Calculated properties

Formula; Symmetry; System; Theory; Remark; Result; observed
In2AlSbAs2; I-4m2, #119; -; PET-OMat-S (machine-learned potential); -; lowest optical phonon at the zone centre (negative if imaginary) 42.23 cm⁻¹; -
InGaNAs; Pmm2, #25; -; PET-OMat-S (machine-learned potential); -; energy of formation -0.01 eV per atom; -
Hg2PCl; R3m; -; PET-OMat-S (machine-learned potential); -; volume 30.0 Å³ per atom; -
SnZrO3; P4mm; -; r²SCAN+rVV10; -; hole mass (harmonic mean over directions) 0.536 m_e; -
SrPbHfTiO6; Pm, #6; at 6 GPa; r2SCAN; -; volume 12.7 Å³ per atom; -
WSe2 (tungsten(IV) selenide); -; nanosheet; PBEsol; -; work function 4.96 eV; -
GeSiN2O; Cm, #8; -2.4% biaxial strain in the (100) plane; PBE+D3(BJ); -; calculated smallest direct gap 3.555 eV; -
Zr8Mo4CN3; P-3m1; at 16 GPa; PET-OMAD-S (machine-learned potential); -; volume 14.4 Å³ per atom; -
HfCr2N3; I4/mmm; -; LAK; -; energy of formation -1.13 eV per atom; -
CuPt-ordered GaP0.5As0.5; -; -; PBE; -; calculated band gap 0.71 eV; GaP0.5As0.5 (alloy, F-43m): band gap = 2.0 eV (300 K)
PbSiGe; Cm, #8; -; r²SCAN+SOC; doubtful: it includes the strain energy of another functional's geometry; energy of formation 0.24 eV per atom; -
ordered Mg0.75Zn0.25S0.75Se0.25; Pmm2, #25; -3% biaxial strain in the (001) plane; WC; -; volume 22.4 Å³ per atom; -
HfPtS4; P2/m, #10; -; PET-OMAD-S+D3(BJ) (machine-learned potential); -; volume 18.4 Å³ per atom; -
TiTaC2; P4/mmm, #123; -; r2SCAN; -; bulk modulus 306 GPa; -
wurtzite AlN; P63mc; +2.4% biaxial strain in the (11-20) plane, other dimensions held; PET-OMat-S (machine-learned potential); -; lowest optical phonon at the zone centre (negative if imaginary) 235.2 cm⁻¹; -
La2ScYO6; P4/mmm; -; PBEsol; -; volume 14.3 Å³ per atom; -